Computed values

monoclinic AgBi2F8 (space group C2/m), at a pressure of 15 GPa | DFT (PBEsol) | average volume per atom: 11.4 Å³/atom
tetragonal InN6Sc5 (space group P4/mmm), ε_biax = -1% in the (001) plane | r2SCAN meta-GGA | average volume per atom: 11.5 Å³/atom
titanite-type CaGe2O5 (space group C2/c) | DFT (PBEsol) | average volume per atom: 11.4 Å³/atom; vs experiment: CaGe2O5 (P1): volume 11.28 Å³/atom (diffraction)
Sc5InGaN7 (space group R3m) | PET-OMat-S (machine-learned potential) | average volume per atom: 11.5 Å³/atom
triclinic C18H10S4 (space group P-1), at a pressure of 2 GPa | rVV10 | average volume per atom: 10.7 Å³/atom
tetragonal CdMg2S5Zn2 (space group I-4m2) | DFT (PBEsol) | average volume per atom: 21.6 Å³/atom
rhombohedral potassium niobium oxide | r2SCAN meta-GGA | average volume per atom: 13.0 Å³/atom; vs experiment: KNbO3 (P4mm): volume 12.98 Å³/atom (diffraction)
trigonal Be2Hg2SeTe3 (space group P3m1) | PET-OMAD-S (machine-learned potential) | average volume per atom: 26.6 Å³/atom
trigonal Al2AsIn4P5 (space group P3m1), ε_biax = +0.8% in the (0001) plane | r2SCAN meta-GGA | average volume per atom: 24.6 Å³/atom
orthorhombic Ge4Hf2Ni4Ti (space group Immm), uniaxial strain ∥ [010]: +1.6% | r2SCAN meta-GGA | average volume per atom: 14.5 Å³/atom
tetragonal SiSn (space group P4_122) | rVV10 | average volume per atom: 28.1 Å³/atom
C40 chromium disilicide, uniaxial strain ∥ [11-20]: +1% | PET-MAD-S 1.6 (machine-learned potential) | average volume per atom: 11.7 Å³/atom; vs experiment: unstrained CrSi2 (P6422): volume 12.02 Å³/atom (diffraction)
triclinic CdNZnZr4 (space group P-1) | HSE06 hybrid DFT | average volume per atom: 18.7 Å³/atom
CSe2 (space group Pa-3), at 2 GPa | DFT-LDA | average volume per atom: 23.8 Å³/atom
monoclinic CuGaY (space group C2/m) | r2SCAN+rVV10 | average volume per atom: 18.6 Å³/atom
orthorhombic CdTi4Zn (space group Pmmn) | HSE06 hybrid DFT | average volume per atom: 17.3 Å³/atom
monoclinic Co3Ir2Si5 (space group C2/m), uniaxial strain ∥ [100]: -1.6% | DFT (PBEsol) | average volume per atom: 11.8 Å³/atom
monoclinic FeNb2S6 (space group Cm), uniaxial strain ∥ [010]: +0.8% | HSE06+D3 | average volume per atom: 18.2 Å³/atom
orthorhombic B2TiW (space group Amm2) | r2SCAN meta-GGA | average volume per atom: 10.3 Å³/atom
trigonal zirconium(IV) molybdate (space group P-3m1), uniaxial strain ∥ [1-100]: +1% | r2SCAN+D3(BJ) (remark: doubtful: it relaxed to a cell whose proportions differ from the given one's by over 8%) | average volume per atom: 15.5 Å³/atom; vs experiment: unstrained ZrMo2O8 (C2/c): volume 13.00 Å³/atom (diffraction)
monoclinic Cu4GeSe8SnZn2 (space group C2), at a pressure of 0.5 GPa | vdW-DF2 | average volume per atom: 25.4 Å³/atom
α-cristobalite SiO2 (space group P41212) | rigid-ion Morse (force field) | average volume per atom: 13.3 Å³/atom; vs experiment: volume 14.36 Å³/atom (301 K, diffraction)
trigonal Al2CNTa4 (space group P-31m) | PET-OMat-S (machine-learned potential) | average volume per atom: 14.3 Å³/atom
rhombohedral AgSe8V6 (space group R-3) | rMS-RPBEl | average volume per atom: 19.4 Å³/atom